GFN1-xTB (tight binding) gives Si3C2 (Imm2) (at 5 GPa) a mean density of states in a window of roughly ±0.2 eV centred on EF of 0.199 states/eV per atom.
DFT (PBEsol) predicts that tetragonal Pb2HfSnO6 (I4mm) has a theoretical E_gap of 2.31 eV.
In the lab, PbSnO3 (phase not stated) at ambient pressure shows a density of 8.1 g/cm³. DFT (PBEsol) gives cubic perovskite PbSnO3 (Pm-3m) (at 6 GPa) a unit-cell edge length a of 4.029 Å, a density of 9.491 g/cm^3, an average nearest-neighbor distance of 2.182 Å, a shortest bond length from Sn to its first coordination sphere of 2.015 Å, a longest Sn bond length in the first coordination shell of 2.015 Å and a volumetric strain of -3.336 %.
DFT (r2SCAN) gives orthorhombic TaNbW2O8 (Cmm2) (under biaxial strain of +2% in the (010) plane, other dimensions fixed) (remark: doubtful: the cells may differ in a second way, such as a distortion that only some of them made, so their differences needn't come from the stated change) an average nearest-neighbor distance of 2.022 Å, a shortest bond length from O to its first coordination sphere of 1.951 Å and a longest O bond length in the first coordination shell of 2.180 Å.
r2SCAN+D3(BJ) gives hexagonal SiIn (P6_3mc) a mean density of states in a window of roughly ±0.2 eV centred on EF of 0.421 states/eV per atom and an average electron speed at the Fermi level of 8.588 10⁵ m/s.
When GaSb (F-43m) is measured, the band gap is 0.81 eV (zincblende, 4 K). PBE0 gives zinc-blende GaSb a theoretical lowest direct band-gap energy E_dir of 1.449 eV.
PET-OMAD-S (machine-learned potential) gives tetragonal Sr2ZrTiO6 (P4/mcc) ((001) in-plane biaxial strain of +2%) a strain energy Es of 9.059 meV atom⁻¹ and a mean in-plane normal stress in the tension-positive convention of 5.547 GPa.
SevenNet-l3i5 (machine-learned potential) predicts that orthorhombic Hf2WTaO8 (Cmmm) ((001) in-plane biaxial strain of -3%) has a strain energy Es of 24.88 meV atom⁻¹ and a mean in-plane normal stress in the tension-positive convention of -10.71 GPa.
PET-OMAD-S+D3(BJ) (machine-learned potential) predicts that rhombohedral Sb3AsSe3 (R3m) (+2.4% [1-100] uniaxial strain) has a strain energy Es of 1.513 meV atom⁻¹ and a uniaxial stress (tension positive) of 0.743 GPa.
As measured, Nb2O5 (phase not stated) has an electron mass of 3 m_e (density-of-states). DFT (r2SCAN) predicts that B-Nb2O5 (C2/c) has an electron effective mass m* of 1.24 m_0.
DFT (PBE) predicts that Sc5AlN6 (C2/m) (-1% biaxial strain in the (001) plane) has a unit-cell edge length a of 9.825 Å, a b-axis lattice constant of 4.425 Å, a c lattice constant of 6.300 Å, a density of 4.282 g/cm^3, an average nearest-neighbor distance of 2.177 Å and a shortest bond length from Sc to its first coordination sphere of 2.188 Å.
MACE-MPA-0 (machine-learned potential) gives monoclinic SnSiGe2 (Cm) (Cm configuration, 44% heteroatomic pairs) an atomic volume of 25.2 Å³ per atom.
PBE+D3(BJ) gives monoclinic HfPtS4 (P2/m) (-1.5% [100] uniaxial strain) a longest Pt bond length in the first coordination shell of 2.439 Å and a ⟨ε⊥⟩ of 0.190 %.
DFT (PBE) predicts that VMnB4 (Pmmm) (+2.4% biaxial strain in the (100) plane, other dimensions held) has a magnetic moment of 0.30 μB/atom.
revTPSS predicts that rhombohedral InAlN2 (R3m) (-1.6% [0001] uniaxial strain) has an electron effective mass m* of 0.10 m_0.
DFT (r2SCAN) predicts that PbGe2C (P3m1) (at 1.5 GPa) has a mean density of states in a window of roughly ±0.2 eV centred on EF of 0.453 states/eV per atom.
DFT (PBEsol) predicts that Ca3Cu2O4Cl2 (I4/mmm) (-0.5% biaxial strain in the (001) plane) has an atomic volume of 13.9 Å³ per atom.
AM05 gives orthorhombic PtSi (Pnma) ((001) in-plane biaxial strain of +3%) a mean density of states in a window of roughly ±0.2 eV centred on EF of 0.244 states/eV per atom.
PBE+U gives monoclinic KNaCoF5 (C2/m) a highest spin magnetic moment among all atomic sites of 3.240 μB.
DFT (PBE) predicts that tetragonal BaSnO2Se (P4/mmm) has a ΔHf of -1.44 eV per atom.
When SrZnO2 (Pnma) at ambient pressure is measured, the volume is 13.90 Å³/atom (diffraction). PET-OMAD-S (machine-learned potential) gives trigonal SrZnO2 (P3m1) (under 0.5 GPa) an atomic volume of 16.1 Å³ per atom.
DFT (PBEsol) gives tetragonal Ca2MnVO6 (P4/mmm) an atomic volume of 10.5 Å³ per atom.
DFT (PBE) gives rhombohedral Ni4AgCuSn2 (R-3m) a unit-cell edge length a of 4.302 Å, a c lattice constant of 21.20 Å, a density of 9.433 g/cm^3, an average nearest-neighbor distance of 2.573 Å, a shortest bond length from Sn to its first coordination sphere of 2.576 Å and a longest Sn bond length in the first coordination shell of 3.052 Å.
DFT (PBEsol) gives hexagonal TaNbN2 (P-6) a unit-cell edge length a of 5.189 Å, a c lattice constant of 5.786 Å, a density of 11.15 g/cm^3, an average nearest-neighbor distance of 2.075 Å, a shortest bond length from Nb to its first coordination sphere of 2.041 Å and a longest Nb bond length in the first coordination shell of 2.168 Å.
PET-OMat-S (machine-learned potential) gives tetragonal Sr2MnFeO6 (P4/mmm) a VRH shear modulus G of 85.76 GPa, a VRH-averaged elastic modulus E of 209.0 GPa, an elastic tensor component C11 of 234.3 GPa, an elastic tensor component C12 of 68.75 GPa, an elastic tensor component C13 of 71.14 GPa and an elastic tensor component C33 of 222.8 GPa.
SevenNet-0 (machine-learned potential) gives Ta3AlC2 MAX phase ((10-10) in-plane biaxial strain of +0.75%) a strain energy Es of 1.350 meV atom⁻¹ and a mean in-plane normal stress in the tension-positive convention of 2.167 GPa.
GFN1-xTB (tight binding) gives zinc-blende SiGe ((001) in-plane biaxial strain of -0.75%) a strain energy Es of 0.968 meV atom⁻¹ and a mean in-plane normal stress in the tension-positive convention of -0.896 GPa.
Experiment gives unstrained NdS (Fm-3m) a volume of 23.33 Å³/atom (diffraction). DFT (PBE) predicts that B1 NdS (+1.2% [001] uniaxial strain) has an atomic volume of 24.4 Å³ per atom.
HSE03 predicts that tetragonal Pb2ZrTiO6 (P4mm) (-1% [001] uniaxial strain) has a theoretical E_gap of 3.50 eV.
SevenNet-0 (machine-learned potential) predicts that orthorhombic VWO5 (Amm2) has an atomic volume of 13.3 Å³ per atom.
r2SCAN+rVV10 gives Ga4PAsSb2 (Cm) (remark: doubtful) an electron effective mass m* of 0.06 m_0.
PET-OMat-S (machine-learned potential) predicts that hexagonal Nb4C3Hf (P6_3/mmc) has a VRH shear modulus G of 70.20 GPa, a VRH-averaged elastic modulus E of 188.3 GPa, an elastic tensor component C11 of 333.9 GPa, an elastic tensor component C12 of 161.1 GPa, an elastic tensor component C13 of 115.2 GPa and an elastic tensor component C33 of 330.9 GPa.